First-principles data

We ran PET-OMat-S (machine-learned potential) on WVO4 (Cmmm) (remark: doubtful: it relaxed to a cell whose proportions differ from the given one's by over 8%) and found that its lowest optical phonon frequency at Γ (imaginary shown as negative) is 153.7 cm⁻¹.
When GeBi2Sb2Te7 (P3m1) is calculated with HSE (remark: doubtful: the step to a band edge, which was taken from another method's bands, may not hold here), the theoretical lowest direct bandgap is 0.516 eV.
We ran HSE06@PBE on SnGe2SiO8 (Immm) (+4.5% uniaxial strain along [001]) and found that its theoretical band gap Eg is 3.69 eV.
When tetragonal SrC2 (I4/mmm) is calculated with HSE06@PBE, the theoretical band gap Eg is 2.92 eV.
When orthorhombic HfTiN (Cmmm) (under uniaxial strain of +1.2% in the [001] direction) is calculated with GGA-PBEsol, the D(E) averaged from about 0.2 eV below to about 0.2 eV above EF is 0.457 states/eV per atom, the energy difference ΔE with respect to the unstrained lattice is 2.289 meV atom⁻¹ and the uniaxial tensile stress (negative in compression) is 4.511 GPa.
When monoclinic ordered ZnSe0.75Te0.25 (Cm) is calculated with MACE-MPA-0+D3(BJ) (machine-learned potential) (remark: without LO-TO splitting), the highest-frequency Γ mode without LO–TO splitting is 219 cm⁻¹.
We ran PET-OMAD-S (machine-learned potential) on orthorhombic ZnInAlO4 (Imma) (applied [100]–[001] shear of +3.38%) and found that its energy difference ΔE with respect to the unstrained lattice is 4.004 meV atom⁻¹ and its τ_shear is 3.277 GPa.
We ran GGA-PBE on hexagonal Mn3Pt3SbP2 (P-6) (fixed Mn3Ni3SbP2 cell) and found that its D(E) averaged from about 0.2 eV below to about 0.2 eV above EF is 0.570 states/eV per atom, its spin polarization around the Fermi energy is -60.89 % and its highest spin moment of any atom is 2.317 μB.
When hexagonal LaZn5 (P6/mmm) (-0.8% isotropic strain within the (0001) plane) is calculated with GGA-PBEsol, the D(E) averaged from about 0.2 eV below to about 0.2 eV above EF is 0.378 states/eV per atom and the direction-averaged in-plane stress σip (positive for tension) is -1.296 GPa.
When tetragonal SmAlGe (I41md) is calculated with GGA-PBE, the formation energy is -0.58 eV atom⁻¹.
When Al6P5As (C222) is calculated with LDA, the volume per atom is 20.4 Å^3/atom.
We ran PBE+rVV10L on trigonal WMoSe2Te2 (P3m1) (-1% isotropic strain within the (0001) plane) (remark: doubtful: the k-points may have missed a band edge, or a crossing of bands) and found that its me* is 0.45 m_e.
When Rb2SrPbBr6 (P21/c) is calculated with LDA (remark: doubtful: it includes the strain energy of another functional's geometry), the formation energy is -1.99 eV atom⁻¹.
We ran GGA-PBEsol on orthorhombic ordered W0.5Mo0.5N (Pmm2) (uniaxial [100] strain of +2%, laterally clamped) (remark: doubtful: the average over energy may be far from the value at the Fermi level itself, and can even change the other way) and found that its D(E) averaged from about 0.2 eV below to about 0.2 eV above EF is 0.525 states/eV per atom.
When monoclinic HfNbVSi6 (P2) is calculated with SevenNet-l3i5 (machine-learned potential), the formation energy is -0.50 eV atom⁻¹.
When rhombohedral ordered Mg0.5Zn0.5O (R-3m) (under uniaxial strain of -2% in the [0001] direction) is calculated with r²SCAN, the volume per atom is 9.4 Å^3/atom.
Experimentally, NaNO3 (R-3c) has a highest zone-centre phonon of 1384 cm⁻¹ (powder, film, micro-Raman). When rhombohedral NaNO3 (R32) is calculated with GGA-PBE (remark: without LO-TO splitting), the highest-frequency Γ mode without LO–TO splitting is 1339 cm⁻¹.
We ran PET-MAD-S 1.6 (machine-learned potential) on monoclinic HfTi5C3N3 (Cm) (+1.2% isotropic strain within the (100) plane) and found that its volume per atom is 10.4 Å^3/atom.
When an atomically thin sheet of Ga2Te2ClI (strained +1.5% along both in-plane axes) is calculated with GGA-PBEsol, the directionally averaged hole effective mass (harmonic mean) is 0.375 m_e, the energy difference ΔE with respect to the unstrained lattice is 1.995 meV atom⁻¹ and the average in-plane stress σ2D (+ tensile, − compressive) is 0.656 N/m.
When trigonal Mg2ZnO3 (P-3m1) is calculated with revPBE+U+D4 (remark: doubtful), the directionally averaged hole effective mass (harmonic mean) is 1.723 m_e.
We ran GFN1-xTB (tight binding) on tetragonal PbBi2Te4 (I-4m2) and found that its lowest optical phonon frequency at Γ (imaginary shown as negative) is -94.15 cm⁻¹.
We ran GGA-PBEsol on hcp Ru (-2.4% isotropic strain within the (11-20) plane) and found that its lowest optical phonon frequency at Γ (imaginary shown as negative) is 215.1 cm⁻¹.
When tetragonal Sr2RuFeO6 (P4/mmm) is calculated with GGA-PBEsol, the D(E) averaged from about 0.2 eV below to about 0.2 eV above EF is 0.445 states/eV per atom and the highest spin moment of any atom is 2.804 μB.
When trigonal MnCd4S5 (P3m1) is calculated with SevenNet-l3i5 (machine-learned potential) (remark: without LO-TO splitting), the highest-frequency Γ mode without LO–TO splitting is 296 cm⁻¹.
When hexagonal Ir5B4 (P63/mmc) (+1% isotropic strain within the (0001) plane) is calculated with GGA-PBEsol, the a is 3.544 Å, the lattice parameter c is 18.31 Å, the volumetric mass density is 16.75 g cm⁻³, the mean nearest-neighbor separation is 2.142 Å, the minimum first-shell distance around B is 2.055 Å and the longest center-to-vertex distance in the B coordination polyhedron is 2.429 Å.
When trigonal WTaS3Se (P3m1) (fixed WReS3Se cell) is calculated with LDA, the D(E) averaged from about 0.2 eV below to about 0.2 eV above EF is 0.394 states/eV per atom.
When La2Mn3Ir3Ge4 (P2/m) (+0.75% biaxial strain in the (001) plane) is calculated with MACE-MPA-0 (machine-learned potential), the energy difference ΔE with respect to the unstrained lattice is 1.088 meV atom⁻¹ and the direction-averaged in-plane stress σip (positive for tension) is 1.298 GPa.
We ran PET-OMAD-S (machine-learned potential) on trigonal AgLiClBr (P3m1) (+1% isotropic strain within the (10-10) plane) and found that its volume per atom is 24.8 Å^3/atom.
When Mn2Co4SnSb (R-3m) is calculated with r²SCAN (remark: doubtful: it includes the strain energy of another functional's geometry), the formation energy is -0.18 eV atom⁻¹.
Measurements on unstrained AlN (P63mc) find a volume of 10.43 Å³/atom (diffraction). We ran SevenNet-l3i5+D3(BJ) (machine-learned potential) on wurtzite AlN (P63mc) (under uniaxial strain of +0.5% in the [0001] direction) and found that its volume per atom is 10.4 Å^3/atom.
Experimentally, FeSi (P213) has a formation enthalpy of -78.5 kJ/mol, or -0.407 eV/atom (298 K). When B20 FeSi is calculated with vdW-DF, the formation energy is -0.26 eV atom⁻¹.
We ran r²SCAN on Co2PdSi6 (P-3m1) (remark: doubtful: it includes the strain energy of another functional's geometry) and found that its formation energy is -0.34 eV atom⁻¹.